Li4CdP2 (Cc)
functional: HSE06
calculated band gap: 1.78 eV

LuGa₂Al (Cmcm)
functional: r2SCAN
calculated band gap: 0.00 eV

CuScTe₂ (I4̄2d)
functional: HSE06+D3
calculated band gap: 1.84 eV

BHSe (Pnnm)
functional: HSE06+D3
calculated band gap: 4.10 eV

CsGeSbS₄ (P2₁)
functional: HSE06
calculated band gap: 2.78 eV

Pb2SnO6 (C2/m)
functional: HSE06
calculated band gap: 1.47 eV

CoBeB (Cmcm)
functional: PBEsol
calculated band gap: 0.00 eV

4H-ZnS
functional: DD-RSH-CAM with spin-orbit coupling
calculated band gap: 4.09 eV
observed: band gap = 3.85 eV (4H)

TiSn₃O₆ (R3)
functional: r2SCAN
calculated band gap: 1.68 eV

TlHoSe2 (R-3m)
functional: HSE06
remark: 4f levels left out
calculated band gap: 1.68 eV

Ga2Te5 (P4/nnc)
functional: HSE06
calculated band gap: 0.97 eV
observed: Ga2Te5 (I4/m): smallest direct gap = 1.36 eV (film, optical absorption corrected for scattering)

BSO4F (R3)
functional: an optimally tuned hybrid
calculated band gap: 11.73 eV

KBa₃Ta₄O₁₂ (Im3̄m)
functional: r2SCAN
calculated band gap: 0.00 eV

Na₄Ca₄Mn₈Sn₃Sb₅ (Pmm2)
functional: r2SCAN
calculated band gap: 0.00 eV

InGa4N5 (I-4)
functional: HSE06
calculated band gap: 2.35 eV
observed: In0.20Ga0.80N (alloy, P63mc): band gap = 2.4 eV (film, 298 K, n-type, corrected for Fermi energy using interpolated electron mass, resonant Raman scattering)

RbBaSb (P6₃/mmc)
functional: HSE06
calculated band gap: 0.90 eV